Simulation summary

Compound	Space group	Theory	Result	experiment
orthorhombic W3TiSe4Te4	Pmm2, #25	rVV10	theoretical band gap E_g 0.00 eV	-
AlB2-type TiB2	P6/mmm, #191	DFT (PBEsol)	density of states within about 0.4 eV of the Fermi energy 0.131 states/eV per atom; G_VRH 271.4 GPa; Young's modulus (Voigt–Reuss–Hill average) 607.2 GPa; C11 679.1 GPa; C12 71.10 GPa; C13 108.1 GPa	shear modulus = 259 GPa (polycrystal, dynamic resonance), Young's modulus = 551 GPa (hexagonal, ceramic, hot pressed), C11 = 660 GPa (single crystal, dynamic resonance), C12 = 56.5 GPa (single crystal, 300 K, rectangular parallelepiped resonance), C13 = 99 GPa (hexagonal)